First-principles data

* MgHgS₂ (Cm, No. 8): PET-OMAD-S (machine-learned potential) volume 21.6 Å^3/atom
* CoAs2 (P21/c), -0.5% uniaxial strain along [010]: PET-OMat-S (machine-learned potential) volume 15.6 Å^3/atom [expt.: unstrained CoAs2 (P21/c): volume = 15.42 Å³/atom (diffraction)]
* K₂CoO₂F (P3̄m1, No. 164): LDA (remark: doubtful) effective mass of electrons 3.68 m_e
* RhCuAl₂ (Fm3̄m, No. 225): PBEsol (remark: without LO-TO splitting) highest Γ-point phonon frequency 312 cm⁻¹
* Ga4AlAs5 (I-4): r2SCAN lowest zone-center optical phonon frequency (negative if imaginary) 95.09 cm⁻¹
* TaGe2 (P6222), at 10 GPa: r2SCAN volume 15.2 Å^3/atom [expt.: TaGe2 (P6222) at ambient pressure: volume = 15.79 Å³/atom (diffraction)]
* Mg₃Cu₂Se₅ (R3̄m, No. 166): MACE-MPA-0 (machine-learned potential) C44 19.06 GPa, Voigt-Reuss-Hill Poisson ratio ν_VRH 0.382, longitudinal sound velocity v_l (polycrystalline) 4.212 km/s, speed of sound (shear waves, polycrystal) 1.838 km/s, elastic-constant Debye temperature T_D 229.5 K
* SnSSe (I4₁md, No. 109), +1% uniaxial strain parallel to [110]: r2SCAN (remark: without LO-TO splitting) highest Γ-point phonon frequency 304 cm⁻¹
* Pb₃HgSn₂Te₆ (Amm2, No. 38): r2SCAN volume 33.0 Å^3/atom
* Mg₃Cu₂Ag₃ (P6̄2m, No. 189): SevenNet-0 (machine-learned potential) (remark: without LO-TO splitting) highest Γ-point phonon frequency 255 cm⁻¹
* Al5N3O3 (Pmm2): LDA formation energy -2.39 eV per atom
* Ca2AgCuP2 (P-6m2): LDA (remark: without LO-TO splitting) highest Γ-point phonon frequency 347 cm⁻¹
* SrAgPt2Sn (I-4m2), on the lattice of SrMgPt2Sn: optB88-vdW DOS within ~0.2 eV of E_F 0.494 states/eV per atom
* Cu₉Sn₂Rh (Immm, No. 71): optB86b-vdW (remark: doubtful: it includes the strain energy of another functional's geometry) mixing enthalpy with respect to I4/mmm Cu₃Sn and I4/mmm Cu₃Rh -13.61 meV atom⁻¹
* Pt9AlGa2 (P-3m1): HSE06 calculated band gap 0.00 eV
* BaSrAu4 (P6/mmm): PET-OMat-S (machine-learned potential) C44 17.27 GPa, Voigt-Reuss-Hill Poisson ratio ν_VRH 0.362, longitudinal sound velocity v_l (polycrystalline) 2.521 km/s, speed of sound (shear waves, polycrystal) 1.174 km/s, elastic-constant Debye temperature T_D 129.8 K
* Sn4S3Se (C2/m): PET-OMat-S (machine-learned potential) formation energy -0.42 eV per atom
* Na₂HgSe₂ (I4/mmm, No. 139), -1.6% (001) biaxial strain: PBEsol orientationally averaged electronic relative permittivity ε_r,∞ 4.728, long-wavelength index of refraction (isotropic average) 2.175
* CsScSeTe (R3m, No. 160): PET-MAD-S 1.6 (machine-learned potential) Hill shear modulus 18.85 GPa, polycrystalline Young's modulus (Hill) 47.95 GPa, C11 58.20 GPa, C12 22.20 GPa, C13 18.32 GPa, C33 83.50 GPa
* TiZrO₄ (Pmc2₁, No. 26): r2SCAN formation energy -3.42 eV per atom [expt.: TiZrO4 (Pbcn): formation enthalpy = -2024.1 kJ/mol (298 K)]
* AlIn₃AsSb₃ (Pmm2, No. 25): r²SCAN+D4 formation energy -0.26 eV per atom
* Au₃In (Pm3̄m, No. 221), in the Pd₃In lattice: HSE06 DOS within ~0.2 eV of E_F 0.233 states/eV per atom, ⟨v_F⟩ 15.51 10⁵ m/s
* Pb3Sn2Se2Te3 (Imm2): r²SCAN+rVV10 volume 31.2 Å^3/atom
* La₄Al₄SeS (C2/m, No. 12): SevenNet-l3i5 (machine-learned potential) volume 26.3 Å^3/atom
* TiNb₃B₄ (Pmm2, No. 25): PBEsol B_0 264 GPa
* MnFeNiGa (F4̄3m, No. 216), at p = 5 GPa: LDA magnetic moment per atom 1.00 Bohr magnetons per atom [expt.: MnFeNiGa (F-43m) at ambient pressure: saturation moment per atom = 0.8625 μB (5 K, SQUID magnetometry)]
* CdSiS₃ (R3̄, No. 148): vdW-DF-C09 effective mass of electrons 0.45 m_e
* Ta₂Hf₅ (I4/mmm, No. 139): r2SCAN (remark: without LO-TO splitting) highest Γ-point phonon frequency 159 cm⁻¹
* Pt2GeSi (Cm), on the lattice of Sn2GeSi: LDA (remark: doubtful) ⟨v_F⟩ 6.857 10⁵ m/s
* Zr3HfCN3 (P4mm): MS1 DOS within ~0.2 eV of E_F 0.301 states/eV per atom
* V₂MoN₃ (R32, No. 155): r2SCAN calculated band gap 0.00 eV
* Sc₃Ag₂ (P3̄m1, No. 164): SCAN DOS within ~0.2 eV of E_F 0.922 states/eV per atom